rhombohedral PdIn2 (space group R3m, no. 160)
functional: SevenNet-0 (machine-learned potential)
remark: without LO-TO splitting
top zone-centre optical mode: 163 cm⁻¹

hcp Ag
functional: GFN1-xTB (tight binding)
remark: without LO-TO splitting
top zone-centre optical mode: 160 cm⁻¹

monoclinic HfSeTe (space group P2/m, no. 10), under uniaxial strain of +1.2% in the [100] direction
functional: PBE+D3(BJ)
remark: without LO-TO splitting
top zone-centre optical mode: 204 cm⁻¹

trigonal CdZnSSe (space group P3m1, no. 156), under uniaxial strain of -0.8% in the [0001] direction
functional: r2SCAN
remark: without LO-TO splitting
top zone-centre optical mode: 283 cm⁻¹

cubic GaAs (space group Fm-3m, no. 225), keeping the InAs lattice
functional: PBEsol
remark: without LO-TO splitting
top zone-centre optical mode: 34 cm⁻¹
experimental value: unstrained GaAs (F-43m): highest zone-centre phonon 269.1 cm⁻¹ (polycrystal, 295 K, micro-Raman)

ReO3-type WO3, under biaxial strain of +2% in the (110) plane, other dimensions fixed
functional: PBE
remark: without LO-TO splitting
top zone-centre optical mode: 541 cm⁻¹

rhombohedral Sr2SiCO6 (space group R32, no. 155), +2% (0001) biaxial strain
functional: PBE
remark: without LO-TO splitting
top zone-centre optical mode: 1336 cm⁻¹

tetragonal Zr2CN (space group P4/mmm, no. 123), under uniaxial strain of +1.5% in the [100] direction
functional: vdW-DF-cx
remark: without LO-TO splitting
top zone-centre optical mode: 524 cm⁻¹